Calculated properties

Q: What does GW (G₀W₀@PBE) give for rocksalt LiBr (space group Fm-3m)?
A: The theoretical band gap is 7.08 eV.
When it is measured, the band gap is 7.6 eV.

Task: estimate the DFT-PBEsol result for a Cd-for-Ga substitution (next to 8 Ga and 4 Ta) in TaNbGa6 (space group P4/mmm) (1 in 24).
Answer: density of states within about 0.4 eV of the Fermi level 0.203 states/eV per atom

Task: estimate the DFT-PBE result for a neutral Zr vacancy in ZrTiO4 (space group P2/c) (36-atom cell, from the pure elements) (remark: doubtful: it includes the strain energy of another functional's geometry).
Answer: formation energy 14.74 eV

Q: What does PET-MAD-S 1.6 (machine-learned potential) give for a Ga-for-Ge substitution in YAl2Ge2 (space group P-3m1) (1 in 12)?
A: The substitution energy is -0.07 eV.

Q: What does DFT (LDA) give for a neutral W vacancy in a sheet of WS2 (36-atom cell)?
A: The electron affinity is 5.65 eV.

Q: What does DFT-PBEsol give for the (010) M'-YTaO4 surface (space group P2/c) (16.3 Å film)?
A: The surface energy is 0.75 J/m².

Q: What does DFT-PBEsol give for the (010) surface of marcasite-type OsP2 (space group Pnnm) (14.7 Å film)?
A: The theoretical band gap is 0.46 eV.
Measurements on bulk OsP2 (Pnnm) find a band gap of 1.13 eV (powder, 298 K, diffuse reflectance).

Q: What does HSE06@PBE give for the (100) polar orthorhombic ZrO2 surface (7.9 Å film) (remark: doubtful: the cells may differ in a second way, such as a distortion that only some of them made, so their differences needn't come from the stated change)?
A: The ionization energy is 8.53 eV.